DFT results

delafossite CuInO2 (space group R-3m), -1.5% uniaxial strain along [1-100] by DFT (LDA) (remark: without LO-TO splitting) → ω_max(Γ) 677 cm⁻¹; vs measured: unstrained CuInO2 (3-layer polytype, R-3m): highest zone-centre phonon 678 cm⁻¹ (powder, Raman)
Rh4Zn3As (space group I4/mmm, No. 139) by DFT (PBEsol) (remark: without LO-TO splitting) → ω_max(Γ) 255 cm⁻¹